Calculated properties

According to DFT-PBE, cobalt iron silicide (Co3FeSi4) (R3, #146) has a volume of 11.0 Å³/atom.

At the DFT-PBE level, ordered Sr0.5Ca0.5TiO3 (Imm2, #44) shows a hole mass (harmonic mean over directions) of 1.790 m_e.

At the DFT-PBEsol level, zinc manganese telluride (ZnMnTe2) (Pmmm, #47) shows a density of states within about 0.4 eV of the Fermi level of 0.305 states/eV per atom and a largest spin moment on one atom of 3.927 μB.

According to DFT-PBE, Au7Cu3 (C2) (remark: doubtful: the k-mesh, or the interpolation on it, may be too coarse) has a density of states within about 0.2 eV of the Fermi level of 0.318 states/eV per atom.

At the HSE06@PBE level, chalcopyrite AgGaS2 shows a calculated smallest direct gap of 2.128 eV. As measured, it has a band gap of 2.65 eV.

At the DFT-PBEsol level, a 2D sheet of ruthenium nickel chloride (RuNiCl6) (in-plane strain: -1%, biaxial) shows a lowest optical phonon at the zone centre (negative if imaginary) of 117.7 cm⁻¹.

According to DFT-r2SCAN, ordered Ga0.25Al0.75N (Pmm2, #25) has a calculated band gap of 3.13 eV. When Ga0.25Al0.75N (alloy, wurtzite, P63mc) is measured, the band gap is 5.25 eV (film, 300 K, deep-UV photoluminescence).

At the MACE-MPA-0 (machine-learned potential) level, AsGa5N2P2 (Cm, #8) (remark: without LO-TO splitting) shows a top optical phonon of 420 cm-1.

At the GW (G0W0 from PBE) level, ordered Ga0.5Al0.5N (P3m1, #156) shows a calculated smallest direct gap of 4.107 eV.

At the HSE06@PBE level, gallium phosphide (GaP) (R-3m, #166) (-2.4% (10-10) biaxial strain) shows a calculated smallest direct gap of 1.647 eV. Measurements on unstrained GaP (phase not stated) find a smallest direct gap of 2.77 eV (4 K).

At the DFT-PBEsol level, lanthanum yttrium aluminum oxide (La2YAl3O9) (Cmmm, #65) (+1.6% (001) biaxial strain) shows a hole mass (harmonic mean over directions) of 0.847 m_e, an energy relative to the unstrained cell of 6.281 meV/atom and a mean in-plane stress, positive in tension of 6.124 GPa.

At the PET-OMAD-S (machine-learned potential) level, RbYAg8 intermetallic (C2/m, #12) shows a lowest optical phonon at the zone centre (negative if imaginary) of 45.20 cm⁻¹.

At the PET-OMAD-S (machine-learned potential) level, As5Ga7P2 (R3m, #160) shows a lowest optical phonon at the zone centre (negative if imaginary) of 32.84 cm⁻¹.

According to DFT-PBE, ordered Hg0.8Cd0.2Se0.2Te0.8 (I-4, #82) has a volume of 35.3 Å³/atom.

At the CHGNet 0.3.0+D3(BJ) (machine-learned potential) level, chromium fluoride (CrF2) (P2_1/c, #14) (+1.2% (100) biaxial strain) (remark: without LO-TO splitting) shows a top optical phonon of 382 cm-1.

At the MACE-MPA-0 (machine-learned potential) level, barium lead niobium oxide (BaPbNb2O6) (P4/mmm, #123) shows an elastic constant C44 of 41.13 GPa, a Poisson's ratio (Hill average) of 0.348, a longitudinal speed of sound in a polycrystal of 5.750 km/s, a transverse speed of sound in a polycrystal of 2.777 km/s and an elastic Debye temperature of 384.1 K.

According to GFN1-xTB (tight binding), Si3C2Ge (Cm) has a volume of 14.5 Å³/atom.

According to DFT-PBEsol, α-CTa2 (+1.2% (0001) biaxial strain) has a lowest optical phonon at the zone centre (negative if imaginary) of 125.8 cm⁻¹.

According to DFT (LDA), Mn3IrAl3Sn intermetallic (P-6m2, #187) (-2.4% (0001) biaxial strain, out-of-plane dimension fixed) (remark: doubtful) has a density of states within about 0.2 eV of the Fermi level of 0.759 states/eV per atom and a spin polarisation near the Fermi level of 38.16 %.

At the rigid-ion Morse (force field) level, ordered Ba0.5Sr0.5ZrO3 (P4/mmm, #123) (+1.2% (001) biaxial strain) shows an energy relative to the unstrained cell of 5.410 meV/atom and a mean in-plane stress, positive in tension of 4.798 GPa.

At the HSE06@PBE level, ordered Sr0.5Ba0.5F2 (P4/mmm, #123) shows a calculated smallest direct gap of 8.634 eV.

According to DFT-PBEsol, ordered SrHf0.5Zr0.5O3 (P4/mmm, #123) has a lowest optical phonon at the zone centre (negative if imaginary) of -62.94 cm⁻¹, a mean electronic relative permittivity of 4.535, a long-wavelength refractive index (mean over directions) of 2.130 and a birefringence (extraordinary less ordinary index) of -0.001.

According to LAK, Pt2HgTe3 (P-3m1) has a density of states within about 0.4 eV of the Fermi level of 0.224 states/eV per atom.

At the HSE06@PBE level, ordered ZnSn0.5Ge0.5O3 (R3, #146) (+1.6% (0001) biaxial strain) shows a calculated smallest direct gap of 3.092 eV.